According to PBE+D3(BJ), BiSbSeTe2 [R3m] has a volume of 30.7 Å³ per atom. At the PBEsol level, the tantalum tetratelluride (100) surface [P4/mcc] (13.3 Å slab) (remark: doubtful: it includes the strain energy of another functional's geometry) shows a surface energy of 0.18 J/m². According to PBE, AgAu [P-6m2] has a volume of 18.0 Å³ per atom. According to MEAM (force field), CoFe [Cmmm] has a volume of 11.4 Å³ per atom. Experimentally, CoFe (Pm-3m) has a volume of 11.66 Å³/atom (diffraction). At the PBEsol level, F_O in cuprite cuprous oxide (substitution level 1/8) (remark: doubtful) shows a change in volume per atom of 2.778 %. At the r²SCAN level, the ordered Hf0.5Zr0.5Si (010) surface [Pmc2_1] (5.2 Å slab) shows a work function of 4.01 eV. At the r²SCAN level, the α-NbPd3 (100) surface (5.8 Å slab) shows a work function of 4.57 eV. At the vdW-DF-cx level, Sb_Cd (site 1 of 2) in Cd2HgMg2Te5 [R3m] (doped with 16.7% antimony) (remark: doubtful: the moment doesn't fit the electron count, so bands are partly filled on this k-mesh) shows a net spin moment of the cell of 0.555 μB and a largest spin moment on one atom of 0.272 μB. At the LDA level, the ordered AlP0.5Sb0.5 (11-20) surface [R3m] (4.1 Å slab) (remark: doubtful: it includes the strain energy of another functional's geometry) shows a surface energy of 0.63 J/m². According to PBEsol, the CoNiPt2 (110) surface [Pmmm] (8.6 Å slab) has a mean distance to the nearest neighbour of 2.557 Å, a distance between the film's outermost nuclei of 6.444 Å and a shortest distance between two atoms of 2.507 Å. According to HSE06@PBE, the zinc blende aluminum phosphide (110) surface [F-43m] (9.7 Å slab) has a theoretical band gap of 1.68 eV. Measurements on bulk AlP (zincblende, F-43m) find a band gap of 2.45 eV (298 K, indirect). At the PET-OMAD-S (machine-learned potential) level, the (110) surface of ReTe2 [Pa-3] (4.6 Å film) shows a surface energy of 0.81 J/m². At the r²SCAN+D3(BJ) level, a sheet of CuO2Sn [P4mm] (1 layer thick) (remark: doubtful) shows a work function of 5.11 eV. According to PBEsol, a sheet of Ti3SnSe8 has a lattice constant a of 7.182 Å and a height between the outermost atoms of 3.120 Å. At the RPBE level, the AlAsBiIn (11-20) surface [R3m] (20.1 Å slab) (remark: doubtful: it includes the strain energy of another functional's geometry) shows a surface energy of 0.34 J/m². At the PBE level, the alpha-cristobalite silica (100) surface [P4_32_12] (10.1 Å slab) shows an electron affinity of 4.45 eV. As measured, SiO2 (phase not stated) has an electron affinity of 0.9 eV. According to r²SCAN, the chalcopyrite GaP0.5As0.5 (110) surface [I-42d] (13.7 Å slab) has an ionization potential of 5.34 eV. At the SevenNet-l3i5 (machine-learned potential) level, AuCoSi2 [Pmn2_1] shows a lowest optical phonon at the zone centre (negative if imaginary) of 29.98 cm⁻¹. At the WC level, the orthorhombic silver indium sulfide (010) surface (16.3 Å slab) shows an ionization potential of 5.79 eV. According to PBEsol, the LaSbTe (100) surface [P4/nmm] (10.9 Å slab) has a work function of 4.37 eV. According to PBE, a neutral C vacancy in C [Fd-3m] (32-atom cell, from the pure elements) has a formation energy of 6.37 eV. In the lab, C (graphite, P63/mmc) shows a vacancy formation energy of 7 eV (experimental estimate). At the PBEsol level, Al2NP [R3m] shows an elastic constant C44 of 47.77 GPa, a Poisson's ratio (Hill average) of 0.325, a Vickers hardness (empirical estimate) of 6.520 GPa, a longitudinal speed of sound in a polycrystal of 7.800 km/s, a transverse speed of sound in a polycrystal of 3.973 km/s and an elastic Debye temperature of 537.2 K. At the r²SCAN level, the rock salt hafnium carbide (110) surface (6.6 Å slab) shows a work function of 3.24 eV. When HfC (Fm-3m) is measured, the work function is 3.47 eV (298 K). At the PET-OMAD-S (machine-learned potential) level, the Ge3Si2Sn (010) surface [Imm2] (hydrogen-terminated film, 6.1 Å thick) shows a surface energy relative to the bulk and H2 molecules of 0.222 J/m².